{"compound": "GeNb₂O₆", "space_group": "R3m, rhombohedral", "method": "HSE", "calculated band gap [eV]": 3.0}
{"compound": "Ti₄Ru₃Rh", "space_group": "Pmmm, orthorhombic", "method": "r²SCAN", "calculated band gap [eV]": 0.0}
{"compound": "CaCoCl₄", "space_group": "Cmcm, orthorhombic", "method": "HSE", "calculated band gap [eV]": 4.4}
{"compound": "AuGaTe2", "space_group": "P1", "method": "r²SCAN+rVV10", "calculated band gap [eV]": 0.5}
{"compound": "Sr7SnN6", "space_group": "Pbcn", "method": "HSE", "calculated band gap [eV]": 1.9}
{"compound": "Hf4AuAl3", "space_group": "Pmm2", "method": "r²SCAN", "calculated band gap [eV]": 0.0}
{"compound": "SrIrO₃", "space_group": "C2/c, monoclinic", "method": "HSE", "calculated band gap [eV]": 0.4, "lab value": "SrIrO3 (Pnma): band gap 0 eV (a metal, no gap)"}
{"compound": "Rb₄Mg₃VF₁₂", "space_group": "Im3̄m, cubic", "method": "HSE", "calculated band gap [eV]": 4.5}
{"compound": "KOsCl₂F₆", "space_group": "Pmmn, orthorhombic", "method": "r²SCAN+rVV10", "calculated band gap [eV]": 2.1}
{"compound": "BaMnS2", "space_group": "P4/nmm", "method": "HSE", "calculated band gap [eV]": 2.1}
{"compound": "SrCa₇Mn₆Cr₂O₂₃", "space_group": "P1, triclinic", "method": "HSE", "calculated band gap [eV]": 1.7}
{"compound": "FrAlS₂", "space_group": "C2/c, monoclinic", "method": "r²SCAN+rVV10", "calculated band gap [eV]": 3.8}
{"compound": "C₉H₇NS₂", "space_group": "P2₁/c, monoclinic", "method": "r²SCAN+rVV10", "calculated band gap [eV]": 3.0}
{"compound": "calcium monoselenide", "space_group": "R3m, rhombohedral", "method": "HSE", "calculated band gap [eV]": 3.1, "lab value": "CaSe (NaCl type, Fm-3m): band gap 3.85 eV (single crystal, 2 K, indirect, X conduction band to Γ valence band)"}
{"compound": "C₁₈H₄₈Si₄Sn", "space_group": "R3, rhombohedral", "method": "HSE", "calculated band gap [eV]": 5.4}
{"compound": "yttrium chromate(V)", "space_group": "I4₁22, tetragonal", "method": "GW (G0W0@HSE06)", "calculated band gap [eV]": 2.5}
{"compound": "Sr₃Ag₇Sb₄", "space_group": "C2/m, monoclinic", "method": "r²SCAN", "calculated band gap [eV]": 0.0}
{"compound": "magnesium aluminium oxide", "space_group": "P3m1, trigonal", "method": "HSE", "calculated band gap [eV]": 6.7}
{"compound": "RbPaCl₆", "space_group": "R3̄m, rhombohedral", "method": "HSE", "calculated band gap [eV]": 3.9}
{"compound": "RbYSiO₄", "space_group": "P2₁/m, monoclinic", "method": "HSE", "calculated band gap [eV]": 6.2}
{"compound": "RhPCl2", "space_group": "P3m1", "method": "HSE", "calculated band gap [eV]": 2.9}
{"compound": "BaCa₂MnCl₈", "space_group": "P2/m, monoclinic", "method": "HSE", "calculated band gap [eV]": 5.5}
{"compound": "Cu₂GeTe₂S", "space_group": "Imm2, orthorhombic", "method": "HSE", "calculated band gap [eV]": 0.0}
{"compound": "Rb₂PbThSe₄", "space_group": "P2/m, monoclinic", "method": "HSE", "calculated band gap [eV]": 2.2}